DFT results

Formula; Space group; System; Method; Volume [Å³ per atom]; measured
lithium hexafluoroarsenate(V); R-3, #148; -2% uniaxial strain along [11-20]; PET-OMAD-S (machine-learned potential); 12.1; -
GaAl2PAs2; I-4m2, #119; at 2 GPa; PET-OMAD-S (machine-learned potential); 21.4; -
CdZnSe2; R3m; -; vdW-DF-C09; 26.0; -
tetragonal germanium disulphide; I-42d, #122; -; r²SCAN+D3(BJ); 23.3; volume = 22.88 Å³/atom (diffraction)
Ge5Si3C2; R3m; -3% biaxial strain in the (0001) plane; MACE-MPA-0 (machine-learned potential); 17.0; -
wurtzite aluminium nitride; -; -1.6% biaxial strain in the (10-10) plane; PET-MAD-S 1.6 (machine-learned potential); 10.2; unstrained AlN (P63mc): volume = 10.43 Å³/atom (diffraction)
Hf5TaCN5; P3m1, #156; at 8 GPa; MACE-MPA-0 (machine-learned potential); 11.3; -
HfSnS3O; Cm, #8; +3.6% uniaxial strain along [010]; PET-OMat-S (machine-learned potential); 21.8; -